Computed values

When Mo4TaTi (Amm2) (+0.8% uniaxial strain along [001]) is calculated with PBE, the lattice parameter a is 4.470 angstrom, the b is 3.184 angstrom, the lattice parameter c is 13.66 angstrom, the crystallographic density Dx is 10.47 g/cm3, the mean NN distance is 2.732 angstrom and the shortest Ti nearest-neighbour distance is 2.719 angstrom.

When cubic diamond (C) (-1.5% biaxial strain in the (001) plane) is calculated with r2SCAN (remark: without LO-TO splitting), the top zone-centre optical mode is 1363 cm^-1. In the lab, unstrained C (diamond, Fd-3m) shows a highest zone-centre phonon of 1332 cm⁻¹ (single crystal, T2g, Raman).

We ran PBE on ordered Ta0.5Nb0.5P (P-6m2) and found that its E_f is -1.00 eV atom⁻¹.

We ran r2SCAN+rVV10 on Al2BaHfO6 (P4/mmm) and found that its electron effective mass is 0.57 mₑ.

We ran PET-OMat-S (machine-learned potential) on InNi3 (Pmmm) and found that its min. optical phonon freq. at Γ (imag. as negative) is 129.5 cm^-1.

We ran rSCAN on Bi2FeLuO6 (R3) and found that its total magnetic moment per atom is 0.50 μB/atom.

When ordered HfSi0.75Ge0.25 (P2/m) is calculated with rev-vdW-DF2 (remark: doubtful), the electronic DOS in a window of about ±0.2 eV centered on the Fermi energy is 0.451 states/eV per atom.

We ran LDA on Cs2TeCl6 (Fm-3m) (on the lattice of Rb2TeCl6) and found that its calculated band gap Eg is 2.37 eV. As measured, unstrained Cs2TeCl6 (Fm-3m) has an optical gap of 2.51 eV (powder, optical absorption edge).

When Mg2Nb2NiO8 (C2/c) is calculated with r2SCAN, the maximum local spin moment is 1.690 Bohr magnetons.

We ran LDA on MoN2Nb (P-3m1) and found that its electronic DOS in a window of about ±0.2 eV centered on the Fermi energy is 0.378 states/eV per atom and its mean Fermi speed is 6.191 10⁵ m/s.

When CoNiSi4 (C2/m) (-1.6% biaxial strain in the (001) plane) is calculated with PBEsol, the longest Ni–neighbour distance in the first coordination sphere is 2.340 angstrom and the strain perpendicular to the (001) plane is 1.672 %.

When CoNiPt2Si4 (Pm) (+3% biaxial strain in the (001) plane) is calculated with PET-OMat-S (machine-learned potential), the atomic volume is 14.0 Å3/atom.

When NSr2 (R-3m) (on the lattice of Ba2N) is calculated with r2SCAN+rVV10, the electronic DOS in a window of about ±0.2 eV centered on the Fermi energy is 0.282 states/eV per atom and the mean Fermi speed is 5.398 10⁵ m/s.

When LaO3Sc (C2/m) (at 3 GPa) is calculated with PBE, the atomic volume is 14.0 Å3/atom. In experiments on LaO3Sc (Pnma) at ambient pressure, the volume is 13.31 Å³/atom (diffraction).

When a freestanding sheet of ReSSe3W is calculated with RPBE+SOC, the electronic DOS in a window of about ±0.2 eV centered on the Fermi energy is 0.409 states/eV per atom.

We ran PBE on CdZn3SeSTe2 (Cm) and found that its E_f is -0.55 eV atom⁻¹.

When ordered GaSe0.5S0.5 (P3m1) (-3% biaxial strain in the (0001) plane) is calculated with PBE+D3(BJ), the hole conductivity effective mass (directional harmonic mean) is 0.370 mₑ, the strain-induced change in total energy is 17.52 meV atom⁻¹ and the mean in-plane stress (negative in compression) is -4.104 GPa.

When Co2NiRu (Cmmm) is calculated with PBE (remark: doubtful: it includes the strain energy of another functional's geometry), the E_f is 0.16 eV atom⁻¹.

We ran rev-vdW-DF2 on B2Te5 (I4/m) and found that its atomic volume is 27.0 Å3/atom.

When alpha-Li3N (-0.5% biaxial strain in the (0001) plane) is calculated with TASK, the calculated band gap Eg is 1.88 eV. As measured, unstrained Li3N (P6/mmm) has a band gap of 2.2 eV (300 K).

We ran r2SCAN+SOC on CoGe2Ni3Si2 (Pm) (+6.75% shear strain between [001] and [010]) and found that its electronic DOS in a window of about ±0.2 eV centered on the Fermi energy is 0.279 states/eV per atom.

We ran GLLB-SC on ZrO2 (P42/nmc) (-0.75% biaxial strain in the (110) plane) and found that its calculated band gap Eg is 7.13 eV. Experiment gives unstrained ZrO2 (tetragonal, P42/nmc) a band gap of 5.8 eV.

We ran LDA on NbO4Y (P-4m2) (remark: doubtful) and found that its electron effective mass is 0.58 mₑ.

We ran Tersoff (force field) on Si3Ge5 (Pmm2) (+1.5% biaxial strain in the (100) plane) and found that its strain-induced change in total energy is 5.526 meV atom⁻¹ and its mean in-plane stress (negative in compression) is 2.667 GPa.

When TiNiSb (F-43m) is calculated with PBEsol, the E_f is -0.54 eV atom⁻¹.

When AgAlLi2 (F-43m) is calculated with PET-OMAD-S (machine-learned potential), the E_f is -0.24 eV atom⁻¹.

When CdClHO (P6_3mc) (+2.4% uniaxial strain along [11-20], other dimensions held) is calculated with PBE (remark: without LO-TO splitting), the top zone-centre optical mode is 3645 cm^-1.

We ran PBE+D2 on GaIn3SSe3 (P3m1) (-4.5% biaxial strain in the (0001) plane, other dimensions held) and found that its calculated lowest direct bandgap is 1.147 eV.

We ran PBEsol on NTiW (P4/nmm) and found that its atomic volume is 11.7 Å3/atom.

We ran PBE on NbTaCo6 (P4/mmm) and found that its atomic volume is 12.0 Å3/atom.

When ordered WS1.25Te0.75 (Pm) (at 1 GPa) is calculated with LDA (remark: doubtful: the gap is so narrow that the bands may be inverted), the hole conductivity effective mass (directional harmonic mean) is 1.283 mₑ.

We ran PBEsol+D3(BJ) on ordered HgS0.5Se0.5 (P3m1) and found that its E_f is -0.24 eV atom⁻¹.